Calculated properties

KNi2S2 (I4/mmm) | DFT-HSE06 (remark: doubtful: it relaxed to a cell whose proportions differ from the given one's by over 8%) | volume per atom: 18.5 Å^3/atom; vs lab value: volume 18.44 Å³/atom (diffraction)
triclinic C12H4I4O2S4 (P-1), external pressure of 4.5 GPa | PET-MAD-S 1.6+D3(BJ) (machine-learned potential) | lowest Γ-point phonon frequency excluding acoustic modes (imaginary reported as negative): 54.25 cm-1
orthorhombic Y2Pd2Co (Immm), external pressure of 15 GPa | DFT-PBEsol | volume per atom: 17.2 Å^3/atom
orthorhombic CrSi2 (Fddd), [010]–[100] shear strain: +3.38% | TASK | optical absorption threshold at 10 per micron: 1.124 eV | optical reflectance for 589 nm light: 50.84 % | refractive index at a wavelength of 589 nm: 4.850 | optical constant k at λ = 589 nm: 2.289 | refractive index at a wavelength of 193 nm: 2.959 | optical constant k at λ = 193 nm: 3.265; vs lab value: CrSi2 (P6222): refractive index 0.314 (at 112.7 nm, polycrystalline film, synchrotron ellipsometry)